half-Heusler LuNiSb: theory against experiment

Lattice thermal conductivity at 300 K
- lab: 5.9 W/(m K) (thermal conductivity, polycrystal, 300 K, less the electrons' part, laser flash)
- calculated, PET-OMAD-S (machine-learned potential): 8.393 W/(m K)
- calculated, DFT-r2SCAN: 11.1 W/(m K)
- calculated, PET-OMat-S (machine-learned potential): 10.71 W/(m K)
- calculated, Boltzmann equation in r2SCAN: 11.21 W/(m K)
- calculated, DFT-PBEsol: 12.21 W/(m K)
- calculated, Boltzmann equation in the hybrid HSE06, by the Boltzmann equation in HSE06: 10.84 W/(m K)

Transverse speed of sound
- lab: 2.585 km/s (polycrystal, 295 K, ultrasonic pulse measurement)
- calculated, SevenNet-0 (machine-learned potential): 1.914 km/s
- calculated, DFT-PBE: 2.523 km/s
- calculated, AM05+U: 2.523 km/s
- calculated, DFT-r2SCAN: 2.65 km/s
- calculated, DFT-PBEsol: 2.604 km/s
- calculated, PET-OMAD-S (machine-learned potential): 2.341 km/s
- calculated, PET-OMat-S (machine-learned potential): 2.654 km/s
- calculated, PET-OMat-S+D3(BJ) (machine-learned potential): 2.67 km/s

Lattice constant a
- lab: 6.219 Å (diffraction)
- lab: 6.226 Å (295 K, powder X-ray diffraction)
- calculated, DFT-r2SCAN: 6.224 Å
- calculated, DFT-PBEsol: 6.184 Å
- calculated, DFT-PBE: 6.27 Å